Compound, Symmetry, System, Method, Remark, Result, experimental value
CaYCr2O6, Pmn21, -, r2SCAN, -, max. atomic spin moment m_s 2.480 μ_B, -
Tl2Fe2Ge2O7, Ama2, -, PBE+U, -, max. atomic spin moment m_s 3.720 μ_B, -
MnBi2Se4, R-3m, -, TPSS, -, max. atomic spin moment m_s 4.336 μ_B, "MnBi2Se4 (C2/m): ordered moment = 3.45 μB (single crystal, for Mn, 4.2 K, single-crystal neutron diffraction)"
LuNi3Al2, P6/mmm, -, PBE, -, max. atomic spin moment m_s 0.000 μ_B, -
WV3O8, Pmmm, -, PBE, doubtful, max. atomic spin moment m_s 1.553 μ_B, -
V6O13 (hexavanadium tridecaoxide), C2/m, -, HSE03, -, max. atomic spin moment m_s 0.815 μ_B, -
LiCr4Mn3O12, Im-3, -, PBE+U, -, max. atomic spin moment m_s 3.940 μ_B, -
Rb3CoO3, P21/c, -, r2SCAN, -, max. atomic spin moment m_s 2.860 μ_B, -
Mn2HfTiO6, R3, -, LAK, -, max. atomic spin moment m_s 4.392 μ_B, -
Fe3Rh20B6, Fm-3m, -, PBE, -, max. atomic spin moment m_s 3.310 μ_B, -
RuCoNi2Al5, Pmm2, pressurized to 4 GPa, PBE, doubtful, max. atomic spin moment m_s 1.158 μ_B, -
NaFeHf2O6, I-42m, -, PBEsol, not the ground state, max. atomic spin moment m_s 3.908 μ_B, -
Cs2MnCoF6, P4/mmm, -, PBE+U, -, max. atomic spin moment m_s 4.680 μ_B, -
Li2NiTa2O7, Cmcm, -, PBE+U, -, max. atomic spin moment m_s 1.800 μ_B, -
double perovskite lanthanum cobalt manganite, P21/c, -, PBE+U, -, max. atomic spin moment m_s 3.290 μ_B, -
Ag5NiF8, R-3m, -, PBE+U, -, max. atomic spin moment m_s 1.840 μ_B, -
BiMn2ScO6, R3, ε_biax = -1.6% in the (0001) plane, LDA+U, -, max. atomic spin moment m_s 4.350 μ_B; total energy per atom referenced to zero strain 5.992 meV/atom; average of the two in-plane principal stresses (tension taken as positive) -5.209 GPa, -
In2CrMnO6, P21/c, -, PBE+U, -, max. atomic spin moment m_s 3.880 μ_B, -
ScSbCo2O6, R3, -, PBE+U, -, max. atomic spin moment m_s 2.700 μ_B, -
K2NiO2, I4/mmm, -, PBE, -, max. atomic spin moment m_s 1.164 μ_B, -
AgVSi2O6, C2/c, -, r2SCAN, -, max. atomic spin moment m_s 1.860 μ_B, -
grattarolaite (Fe3PO7), R3m, -, HSE06, not the ground state, max. atomic spin moment m_s 3.957 μ_B, "ordered moment = 4.3 μB (rhombohedral, non-centrosymmetric, powder, for Fe)"
Li3Ca2Ni, P63/mmc, -, PBE, -, max. atomic spin moment m_s 0.000 μ_B, -
MnNiTi2O6, R3, -, mBJ, -, max. atomic spin moment m_s 4.500 μ_B, -
Y2Ag3CrF12, P3, -, PBE+U, -, max. atomic spin moment m_s 2.970 μ_B, -
NaFeO2 (sodium ferrite), C2/m, -, PBE, -, max. atomic spin moment m_s 3.802 μ_B, "NaFeO2 (β, Pna21): ordered moment = 4.2 μB (for Fe, 290 K)"
La2FeAlO6, Fm-3m, pressurized to 7.5 GPa, vdW-DF2, -, max. atomic spin moment m_s 3.896 μ_B, -
NaCo5O3F5, Cm, +1.5% axial strain in the [010] direction, PBE, not the ground state, max. atomic spin moment m_s 2.476 μ_B; total energy per atom referenced to zero strain 0.645 meV/atom; stress along the uniaxial loading direction (positive for tension) 1.144 GPa, -
BaGdSi4N7, P63mc, -, PBE+U, -, max. atomic spin moment m_s 6.840 μ_B, -
MnBr2, C2/m, -, SCAN, -, max. atomic spin moment m_s 4.402 μ_B, "MnBr2 (CdI2 type, P-3m1): ordered moment = 5 μB (for Mn)"
Li2CuW2O8, P-1, +3% uniaxial strain along [100], revPBE, -, max. atomic spin moment m_s 0.563 μ_B, "Li2CuW2O8 (P-1): ordered moment = 0.65 μB (for Cu, at 1.5 K, by neutron diffraction, on a polycrystal)"
MnVO3, R-3, pressurized to 6 GPa, PBEsol+U, -, max. atomic spin moment m_s 4.308 μ_B, -